First-principles data

Calculations on tetragonal ZrPdAg [I4mm] with DFT-HSE06 (remark: doubtful: it includes the strain energy of another functional's geometry) yield a ΔE_f of -0.55 eV atom⁻¹.
With DFT-PBEsol, we obtain for triclinic CoPtSe4 [P1] (remark: doubtful: it includes the strain energy of another functional's geometry) a ΔE_f of -0.32 eV atom⁻¹.
With WC, we obtain for tetragonal LiGaS2 [I-42d] a ΔE_f of -1.08 eV atom⁻¹.
With r²SCAN+rVV10, we obtain for orthorhombic PbGeSn2Se3Te [Amm2] a ΔE_f of -0.36 eV atom⁻¹.
Calculations on monoclinic SrAl2TiO6 [C2/c] with AM05 (remark: doubtful: it includes the strain energy of another functional's geometry) yield a ΔE_f of -3.03 eV atom⁻¹.
Calculations on tetragonal ZrOTe [P4/nmm] with rVV10 yield a ΔE_f of -2.21 eV atom⁻¹.
Calculations on monoclinic ordered Sn0.8Ge0.2S0.2Se1.8 [Cm] with HSE06+D3(BJ) (remark: doubtful: it includes the strain energy of another functional's geometry) yield a ΔE_f of -0.39 eV atom⁻¹.
With OFR2, we obtain for tetragonal Ti2CrCN2 [I4mm] (remark: not the ground state; doubtful: it includes the strain energy of another functional's geometry) a ΔE_f of -1.28 eV atom⁻¹.
Calculations on monoclinic Y5SiTe5 [C2/m] with DFT-HSE06 (remark: doubtful: it includes the strain energy of another functional's geometry) yield a ΔE_f of -1.56 eV atom⁻¹.
With rev-vdW-DF2, we obtain for tetragonal Pt10CdSbSi2 [I4/mmm] (remark: doubtful: it includes the strain energy of another functional's geometry) a ΔE_f of -0.43 eV atom⁻¹.
Calculations on tetragonal Hf2TiGa2 [P4/mbm] with PET-OMat-S (machine-learned potential) yield a ΔE_f of -0.42 eV atom⁻¹.
With DFT-r2SCAN, we obtain for orthorhombic Cs2Ca2H2Cl3F [Fmmm] a ΔE_f of -2.08 eV atom⁻¹.
Calculations on tetragonal Cs2LiAgBr3Cl [P4mm] with vdW-DF-cx (remark: doubtful: it includes the strain energy of another functional's geometry) yield a ΔE_f of -1.74 eV atom⁻¹.
With DFT-HSE06, we obtain for orthorhombic ordered Ba0.5Sr0.5PtTe [Imm2] a ΔE_f of -1.31 eV atom⁻¹.
With WC, we obtain for rhombohedral W3PN2 [R32] (remark: doubtful: it includes the strain energy of another functional's geometry) a ΔE_f of -0.08 eV atom⁻¹.
With DFT-HSE06, we obtain for orthorhombic Fe5Pt2PdNi2 [Pmmm] (remark: doubtful: it includes the strain energy of another functional's geometry) a ΔE_f of -0.32 eV atom⁻¹.
Calculations on Ba3CaRh8In4 [R-3m] with DFT-r2SCAN yield a ΔE_f of -0.39 eV atom⁻¹.
Calculations on rhombohedral Sb6TeO12 [R-3] with r²SCAN+D3(BJ) yield a ΔE_f of -1.39 eV atom⁻¹.
With DFT-r2SCAN, we obtain for tetragonal Y3ScIr4 [P4/mmm] a ΔE_f of -0.92 eV atom⁻¹.
With DFT-HSE06, we obtain for In2Sn7 [P-31m] (remark: doubtful: it includes the strain energy of another functional's geometry) a ΔE_f of 0.13 eV atom⁻¹.
With MACE-MPA-0 (machine-learned potential), we obtain for monoclinic In2Te [C2/m] a ΔE_f of -0.18 eV atom⁻¹. In experiments on In2Te (phase not stated), the formation enthalpy is -0.275 eV/atom (298 K).
Calculations on Fe3Pt [I4/mmm] with DFT-r2SCAN yield a ΔE_f of -0.15 eV atom⁻¹.
Calculations on rhombohedral LaAl3S6 [R3] with DFT-r2SCAN yield a ΔE_f of -1.44 eV atom⁻¹.
With DFT-PBEsol, we obtain for monoclinic BaV2O6 [P2_1/c] a ΔE_f of -2.66 eV atom⁻¹. Experimentally, BaV2O6 (C222) has a formation enthalpy of -2280 kJ/mol (298 K, thermochemical tables).